hexagonal NbNiP2 (P6_3/mmc) by r2SCAN+rVV10 → volume 13.9 Å³/atom [experiment: NbNiP2 (Pnma): volume 13.78 Å³/atom (diffraction)]
tetragonal MgScSi2 (P4/mmm), fixed MgScGe2 cell by LDA → electronic density of states near the Fermi level (within about 0.2 eV) 0.495 states/eV per atom
AgHg2GaS4 (I-42m), +2% biaxial strain in the (001) plane by LDA (remark: doubtful: the gap is so narrow that the bands may be crossed or inverted) → calculated E_g 0.02 eV
tetragonal AgCsPo (P4/nmm), +3% biaxial (001) strain at constant perpendicular cell length by HSE06 → calculated lowest direct bandgap 1.032 eV
Hg2Zn3S3Se2 (R3m) by PET-MAD-S 1.6 (machine-learned potential) → lowest optical phonon frequency at Γ (imaginary shown as negative) 17.69 cm⁻¹
orthorhombic GaLiSTe (I2_12_12_1) by PBEsol → volume 23.9 Å³/atom
cubic MgNY3 (Pm-3m) by HSE06 → calculated E_g 0.00 eV
tetragonal HfO8PbZr2 (I-42m), at 10 gigapascals by r2SCANh → calculated lowest direct bandgap 3.632 eV
hexagonal ordered BCl1.5I1.5 (P-6), at 0.5 gigapascals by HSE06+D3 → calculated lowest direct bandgap 3.866 eV
orthorhombic BrCl5CsTiTl (Imm2) by r2SCAN+SOC → calculated E_g 2.04 eV
tetragonal CsHgLiSe2 (I-4m2) by PBEsol+D3 → calculated lowest direct bandgap 0.858 eV
orthorhombic As5Ga3In3P (Pmm2) by HSE06 → E_form -0.39 eV per atom
tetragonal AsNbSi (P4/nmm), ε_biax = -3% in the (110) plane by SG4 → calculated E_g 0.00 eV [experiment: unstrained AsNbSi (PbFCl type, P4/nmm): band gap 0 eV (a metal, no gap)]
tetragonal AgAu2 (I4/mmm), fixed Au2In cell by LDA (VWN)+SOC → electronic density of states near the Fermi level (within about 0.2 eV) 0.286 states/eV per atom, average Fermi velocity 11.45 10⁵ m/s
trigonal ordered MgS0.5Te0.5 (P3m1) by PBEsol+D3(BJ) → calculated E_g 1.34 eV
rutile GeO2, uniaxial strain ∥ [110]: -2% by r2SCAN+D3(BJ) → total energy per atom referenced to zero strain 5.725 meV per atom, uniaxial stress (tension positive) -10.18 GPa
monoclinic La2O6SrTi (C2/m) by PBEsol (remark: without LO-TO splitting) → highest optical phonon frequency at Γ 667 cm⁻¹
Zn2SSe (I-42d) by r2SCAN (remark: without LO-TO splitting) → highest optical phonon frequency at Γ 312 cm⁻¹
tetragonal S5Ti4 (I4/m) by GFN1-xTB (tight binding) (remark: without LO-TO splitting) → highest optical phonon frequency at Γ 308 cm⁻¹
hexagonal AuGeSc (P6_3mc) by MACE-MPA-0 (machine-learned potential) → volume 18.9 Å³/atom [experiment: volume 18.34 Å³/atom (diffraction)]
NaBC (P63/mmc) by RPA@r2SCAN → E_form -0.14 eV per atom
tetragonal BeHgTe4Zn2 (P-42m) by r2SCAN → orientationally averaged effective hole mass (harmonic average) 0.211 m0
tetragonal BaFNaS (P4/nmm), uniaxial strain ∥ [001]: +2.4% by TM → volume 22.3 Å³/atom
rhombohedral AlGaO3 (R-3) by PBEsol → volume 9.1 Å³/atom
GaAlBAs3 (P3m1) by PBEsol → Debye temperature from elastic constants 401.7 K
WAlO4 (Cmmm), +3.6% biaxial strain in the (010) plane, other dimensions held by HSE06 → electronic density of states near the Fermi level (within about 0.2 eV) 0.066 states/eV per atom, total energy per atom referenced to zero strain 51.16 meV per atom, mean in-plane stress σ_∥ (positive = tensile) 21.06 GPa
Na2HgSiSe4 (I-42m) by LDA → calculated E_g 0.62 eV
trigonal Al3BP3Sb (P3m1), at 2 gigapascals by PET-OMat-S (machine-learned potential) → volume 19.8 Å³/atom
rhombohedral Ba3NiO4 (R-3c), uniaxial strain ∥ [11-20]: -2.4% by PBEsol → volume 17.7 Å³/atom
Hf2Si (I4/mcm) by PET-OMAD-S (machine-learned potential) → volume 18.2 Å³/atom
SbN2F5 (Immm) by PBEsol+D3 (remark: doubtful: it relaxed to a cell whose proportions differ from the given one's by over 8%) → average electron effective mass 1.53 m0
AuCu5In2 (I4/mmm) by PBEsol → volume 14.4 Å³/atom